First-principles data

crystal, symmetry, case, method, remark, result, expt.
rock-salt CaO, Fm-3m, -, HSE06+D3, -, highest zone-centre mode frequency (LO/TO splitting included) 592 cm⁻¹; zone-centre longitudinal optic mode frequency 592 cm⁻¹, zone-centre LO phonon 577 cm⁻¹
cubic Laves phase HoRh₂, -, -, MS2, -, lattice parameter a 7.424 Å, a = 7.426 Å (C15 Cu2Mg type)
rock-salt lithium chloride, -, -, HSE06+D3, -, total (electronic + ionic) dielectric constant 10, "static permittivity 11.56 (NaCl structure, 200 K)"
perovskite KNiF3, Pm-3m, -, HSEsol, -, mean atomic volume 12 A^3/atom, -
CsCl-type LaAg, Pm-3m, -, rVV10, -, C33 62.9 GPa; C44 21.7 GPa; C66 21.7 GPa, "C44 20.9 GPa (270 K, elastic constant measurement)"
BGSe, "Pc, no. 7", lattice parameters and atomic positions from r2SCAN+rVV10, HSE06 with spin-orbit coupling, -, calculated E_gap 2.5 eV, band gap 2.64 eV
gamma-CsPbI3, Pnma, on the r2SCAN+rVV10 structure, an optimally tuned hybrid with spin-orbit coupling, -, calculated min. direct gap 1.85 eV, -
Cs₂CdSn₃Se₈, "P2₁2₁2₁, no. 19", -, vdW-DF3-opt2, -, calculated min. direct gap 0.90 eV, band gap 2.16 eV (orthorhombic)
nickel orthoborate, "Pnnm, no. 58", -, BLYP, -, formation energy per atom -1.5 eV per atom, -
orthorhombic barium iodide, "Pnma, no. 62", -, r2SCAN+rVV10, -, calculated min. direct gap 3.66 eV, -
Mg3Cd, P63/mmc, -, OFR2, -, mean atomic volume 21 A^3/atom, -
trirutile zinc antimonate, -, -, r2SCANh, -, lattice parameter a 4.666 Å; c-axis length 9.253 Å, "a = 4.664, c = 9.263 Å (diffraction)"
C15 GdFe₂, -, -, rev-vdW-DF2, -, formation energy per atom -0.1 eV per atom, "formation enthalpy -35 kJ/mol (at 298 K, by solution calorimetry)"
Re₄Si₇, "Cm, no. 8", -, HSEsol, -, lattice parameter a 22.981 Å; cell parameter along the b axis 3.111 Å; c-axis length 8.240 Å; β 92.79 °, -
rubidium tetrachloroaurate, "C2/c, no. 15", lattice parameters and atomic positions from r2SCAN+rVV10, G₀W₀@r2SCAN, -, calculated min. direct gap 4.38 eV, -
K₃Cr₂P₃S₁₂, "P2₁/c, no. 14", -, RPBE, it relaxed far from the starting structure, calculated min. direct gap 1.69 eV, -